compound & space group & case & experimental value & functional & result \\
\hline
yttrium hexaboride & #221 & uniaxial ε_[111] = +3%, ε⊥ = 0 & - & PBEsol+SOC & DOS within ~0.2 eV of EF 0.125 states/eV per atom \\
MnCo2InN & #123 & - & - & MS-B86bl & DOS within ~0.2 eV of EF 0.564 states/eV per atom; electron spin polarization in an energy window around EF -37.86 %; largest on-site spin moment 2.940 μB \\
Co3Pd2Ge3 & #156 & - & - & HSE03 & DOS within ~0.2 eV of EF 0.384 states/eV per atom; electron spin polarization in an energy window around EF -57.04 %; largest on-site spin moment 1.978 μB \\
Ag & Fm-3m & +1.5% biaxial strain in the (111) plane & - & LDA & DOS within ~0.2 eV of EF 0.259 states/eV per atom; Fermi velocity averaged over the Fermi surface 14.38 10⁵ m/s \\
Mn2CuPb & #216 & - & - & PBEsol & DOS within ~0.2 eV of EF 0.527 states/eV per atom; Fermi velocity averaged over the Fermi surface 3.177 10⁵ m/s; electron spin polarization in an energy window around EF 26.67 %; largest on-site spin moment 3.417 μB \\
BaSrRh2O6 & #156 & +3.6% isotropic strain within the (0001) plane & - & vdW-DF-C09 & DOS within ~0.2 eV of EF 0.601 states/eV per atom \\
ordered Zr0.75Ti0.25Bi & #156 & - & - & r2SCAN & DOS within ~0.2 eV of EF 0.593 states/eV per atom; Hill-averaged shear modulus GH 39.15 GPa; Hill-averaged Young's modulus 102.0 GPa; C11 114.0 GPa; C12 63.78 GPa; C13 74.63 GPa \\
Fe5GaPb2 & #139 & - & - & PBEsol & DOS within ~0.2 eV of EF 0.978 states/eV per atom; electron spin polarization in an energy window around EF -51.35 %; largest on-site spin moment 2.504 μB; local orbital moment on the most magnetic species 0.083 μB; Hill-averaged shear modulus GH 45.19 GPa; Hill-averaged Young's modulus 120.5 GPa \\
Fe3Ge & Pm-3m & +2% uniaxial strain along [001] & unstrained Fe3Ge (Pm-3m): ordered moment 2.2 μB (for Fe, magnetization and Mossbauer spectroscopy) & PBEsol+SOC & DOS within ~0.2 eV of EF 0.780 states/eV per atom; largest on-site spin moment 2.147 μB; max. abs. orbital moment on a single atom 0.064 μB \\
MgAu2Ga & #225 & - & - & r2SCAN & DOS within ~0.2 eV of EF 0.266 states/eV per atom; Fermi velocity averaged over the Fermi surface 11.98 10⁵ m/s \\
NbCo2NiSi5 & P3m1 & +1.5% uniaxial strain along [1-100] & - & PBEsol & DOS within ~0.2 eV of EF 0.235 states/eV per atom; elastic strain energy 1.862 meV/atom; uniaxial stress (+ tensile, − compressive) 3.178 GPa \\
Cu5SnGe & #123 & - & - & TM & DOS within ~0.2 eV of EF 0.303 states/eV per atom \\
ScPtCuIn & F-43m & - & - & HSE06 & DOS within ~0.2 eV of EF 0.410 states/eV per atom; Fermi velocity averaged over the Fermi surface 7.214 10⁵ m/s \\
ZrMo2SiC4 & P3m1 & +1% biaxial strain in the (11-20) plane & - & TM & DOS within ~0.2 eV of EF 0.339 states/eV per atom \\
Mg2TaO3 & #164 & - & - & rSCAN & DOS within ~0.2 eV of EF 0.140 states/eV per atom \\
Sr2IrZn & #11 & - & - & PBEsol & DOS within ~0.2 eV of EF 0.396 states/eV per atom \\